DFT-r2SCAN gives hexagonal ScNiSn (space group No. 189) a lattice constant a of 7.141 Å and a lattice constant c of 3.580 Å. When it is measured, a = 7.202, c = 3.533 Å.
HSE06+D3(BJ) gives a neutral I vacancy (site 2 of 2) in I (space group P2/c) (32-atom cell) (remark: doubtful) a computed widest gap near the Fermi level of 0.446 eV. In experiments on undoped I (Cmce), the band gap is 1.3 eV.
DFT-r2SCAN predicts that orthorhombic In3GaAl3P7 (space group No. 44) has a lattice constant a of 3.991 Å, a lattice constant b of 3.994 Å and a lattice constant c of 39.71 Å.
r²SCAN+D3(BJ) predicts that a Se atom occupying a Te lattice site (Se_Te) in tetragonal ScSbTe (space group No. 139) (1 in every 10 substituted) has a substitution energy of -0.5 eV.
DFT-r2SCAN gives a Re atom occupying an Al lattice site (Re_Al) in B2 RhAl (space group No. 221) (1 in every 16 substituted) a substitution energy of 4.5 eV.
SevenNet-0 (machine-learned potential) predicts that Nb substituting for Ni in B2 NiAl (space group Pm-3m) (1 in 16) has a substitution energy of 1.2 eV.
mBEEF predicts that an As atom occupying a Te lattice site (As_Te) (site 1 of 7) in triclinic HgZn6Te7 (space group No. 1) (1 in every 14 substituted) has a computed widest gap near the Fermi level of 1.115 eV and a computed gap between filled and empty levels of 0.000 eV.
DFT-HSE06 predicts that Hf2FePdSb2 (space group I-42d) has a shear modulus (Hill average) of 75.13 GPa, a Young's modulus (Hill average) of 192.9 GPa, an elastic constant C11 of 245.3 GPa, an elastic constant C12 of 102.1 GPa, an elastic constant C13 of 96.19 GPa and an elastic constant C33 of 258.5 GPa.
DFT-r2SCAN gives a neutral Pt vacancy (V_Pt) (site 1 of 3) in monoclinic Pt3In (space group No. 12) (calculated in a cell of 32 atoms) a mean outward shift of the defect site's first shell of neighbours of -0.050 Å and a largest shift of a host atom of 0.137 Å.
vdW-DF2 gives the (100) facet of tetragonal Sc2InN3 (space group No. 129) (9.6 Å slab) an electron affinity of 3.6 eV.
vdW-DF2 predicts that the (11-20) facet of rhombohedral Hf2GaC (space group No. 166) (9.8 Å slab) (remark: doubtful: it includes the strain energy of another functional's geometry) has a surface energy of 2.0 J/m².
DFT-r2SCAN predicts that a Pd atom occupying a Ni lattice site (Pd_Ni) (11-fold site) in hexagonal Ni2Ge (space group No. 194) (1 in every 24 substituted) has a substitution energy of 0.3 eV.
PBEsol+U predicts that a Nb atom occupying a Ni lattice site (Nb_Ni) in 2H-BaNiO3 (1 in every 6 substituted) has a net spin moment of the cell of 1 μB and a largest spin moment on one atom of 0.706 μB.
GAM predicts that monoclinic TiCo2Se3 (space group No. 11) has a density of states within about 0.4 eV of the Fermi level of 0.723 states/eV per atom, a spin polarisation near the Fermi level of -74.64 % and a largest spin moment on one atom of 1.743 μB.
GAM predicts that VAlF5 (space group Immm) has a net magnetic moment of 0.4 μB per atom.
TM predicts that a neutral C vacancy (V_C) (site 1 of 5) in rhombohedral ZrWTi3C5 (space group No. 160) (40-site supercell, all Δμ = 0 relative to the elemental phases) (remark: doubtful: it includes the strain energy of another functional's geometry) has a formation energy of 0.9 eV.